Simulation summary

When substitutional Se on the P site (Se(P)) in B4N3P [Amm2] (substitution level 1/8) is calculated with r2SCAN, the lattice parameter a is 2.736 Å, the unit-cell edge length b is 5.548 Å, the unit-cell parameter c is 7.797 Å, the average bond length at the dopant site (4 nearest neighbors) is 1.901 Å and the lattice volume change on a per-atom basis is 0.687 %. As measured, MgCuVO4 (Cmcm) has a = 5.693, b = 8.706, c = 6.279 Å (single crystal, single-crystal X-ray diffraction, on the paper's own axes). We ran PBEsol on MgCuVO4 [Cmcm] and found that its lattice parameter a is 5.709 Å, its unit-cell edge length b is 8.604 Å and its unit-cell parameter c is 6.206 Å. We ran r2SCAN on substitutional Au on the Nb site (Au(Nb)) (site 2 of 2) in NbIr [Pmma] (substitution level 1/12) and found that its lattice parameter a is 13.74 Å, its unit-cell edge length b is 2.854 Å, its unit-cell parameter c is 4.839 Å, its average bond length at the dopant site (12 nearest neighbors) is 2.817 Å and its lattice volume change on a per-atom basis is -0.326 %. When Al5As2Sb3 [Cm] is calculated with HSE06, the lattice parameter a is 13.98 Å, the unit-cell edge length b is 4.225 Å, the unit-cell parameter c is 10.35 Å, the calculated density is 4.055 g/cm3, the avg. NN distance rNN is 2.547 Å and the lattice angle β of the conventional cell is 119.5 deg. We ran r2SCAN on substitutional Y on the Hf site (Y(Hf)) in a sheet of Hf3S4Se2 (substitution level 1/12) and found that its lattice parameter a is 6.412 Å, its out-of-plane distance between the outermost atoms is 3.088 Å, its average bond length at the dopant site (6 nearest neighbors) is 2.740 Å and its per-atom area change ΔA/A0 is 0.725 %. We ran r2SCAN+D3(BJ) on substitutional I on the Te site (I(Te)) (next to 3 Sn) in HfSnSe2Te2 [P3m1] (substitution level 1/8) and found that its lattice parameter a is 3.921 Å, its unit-cell parameter c is 13.15 Å, its average bond length at the dopant site (3 nearest neighbors) is 3.103 Å and its lattice volume change on a per-atom basis is 1.358 %. We ran r2SCAN on substitutional Fe on the Sn site (Fe(Sn)) in chalcopyrite-type zinc tin phosphide (substitution level 1/8) and found that its lattice parameter a is 5.612 Å, its unit-cell parameter c is 11.24 Å, its average bond length at the dopant site (4 nearest neighbors) is 2.328 Å and its lattice volume change on a per-atom basis is -1.980 %. We ran r2SCAN on In3N2P [P1] and found that its lattice parameter a is 3.731 Å, its unit-cell edge length b is 6.136 Å and its unit-cell parameter c is 9.936 Å. When Zr5Cu2In [I4/mmm] is calculated with r2SCAN, the lattice parameter a is 4.364 Å, the unit-cell parameter c is 16.58 Å, the calculated density is 7.340 g/cm3, the avg. NN distance rNN is 2.884 Å and the average distance d_avg from In to the 12 nearest atoms is 3.144 Å. As measured, RbCdZrF7 (Cmcm) has a = 6.78 Å (single crystal, single-crystal X-ray diffraction, on the paper's own axes). We ran r2SCAN on RbCdZrF7 [Cmcm] and found that its lattice parameter a is 6.825 Å, its unit-cell edge length b is 11.09 Å and its unit-cell parameter c is 8.524 Å. We ran r2SCAN on NbNiCuAl [F-43m] and found that its lattice parameter a is 6.004 Å, its calculated density is 7.432 g/cm3, its avg. NN distance rNN is 2.600 Å and its shortest interatomic distance is 2.600 Å. We ran r2SCAN on substitutional Pt on the Au site (Pt(Au)) in BaAu4Bi [F-43m] (substitution level 1/16) and found that its lattice parameter a is 8.210 Å, its average bond length at the dopant site (6 nearest neighbors) is 2.800 Å and its lattice volume change on a per-atom basis is -0.109 %.